{"formula": "Nd2Au2GaBi", "sg": "P-6m2", "xc": "GGA-PBEsol", "average volume per atom [Å³/atom]": 24.0}
{"formula": "BaSrRu2O6", "sg": "Imm2", "case": "-2% biaxial strain in the (001) plane", "xc": "r2SCAN meta-GGA", "density of states within about 0.2 eV of the Fermi energy [states/eV per atom]": 0.218, "spin polarization near the Fermi level [%]": -91.15, "maximum atom-resolved spin moment [μ_B]": 1.055}
{"formula": "C15b MgCu₄Sn", "xc": "GGA-PBE", "average volume per atom [Å³/atom]": 14.8}
{"formula": "2H-WSe₂", "sg": "P6₃/mmc, #194", "case": "uniaxially strained by +1.6% along [1-100], zero transverse strain", "xc": "B3PW91", "theoretical energy gap [eV]": 1.78, "observed": "unstrained WSe2 (2H, P63/mmc): band gap 1.2 eV (bulk, indirect)"}
{"formula": "tetragonal Na₃PO₄", "sg": "I-42m, #121", "xc": "PET-OMat-S (machine-learned potential)", "remark": "without LO-TO splitting", "highest phonon wavenumber at q = 0 (without LO–TO splitting) [cm^-1]": 954}
{"formula": "trigonal Te", "sg": "P3₁21, #152", "xc": "GGA-PBE", "lowest optical phonon frequency at Γ (imaginary shown as negative) [cm^-1]": 81.45}
{"formula": "cubic Cr₃Si", "sg": "Pm-3n, #223", "xc": "GGA-PBEsol", "lattice constant a [angstrom]": 4.465, "density [g cm⁻³]": 6.866, "average nearest-neighbor distance ⟨dNN⟩ [angstrom]": 2.299, "observed": "a = 4.56 Å, density 6.52 g/cm³ (A15, pycnometric)"}
{"formula": "orthorhombic BaCl₂", "sg": "Pnma, #62", "xc": "GGA-PBEsol", "static dielectric constant κ": 10.3, "observed": "static permittivity 11.4 (298 K, at 60 MHz)"}
{"formula": "GaAl2As3", "sg": "I-4m2", "case": "-2% biaxial strain in the (001) plane", "xc": "GGA-PBE", "theoretical energy gap [eV]": 1.20}
{"formula": "Ba2SrTi3O9", "sg": "Cmmm", "xc": "GGA-PBEsol", "average volume per atom [Å³/atom]": 12.3}
{"formula": "hexagonal Mn₄HgPb", "sg": "P-6m2, #187", "case": "biaxially strained by +1.2% in the (10-10) plane", "xc": "GGA-PBEsol", "remark": "doubtful", "E_strain [meV atom⁻¹]": 1.884}
{"formula": "GaSe", "case": "sheet, +1.2% biaxial strain in its plane", "xc": "GGA-PBEsol", "average nearest-neighbor distance ⟨dNN⟩ [angstrom]": 2.453, "thickness d from the bottommost to the topmost atom [angstrom]": 4.739, "minimum distance from Se to its nearest neighbors [angstrom]": 2.471, "maximum distance from Se to its first-shell neighbors [angstrom]": 2.471}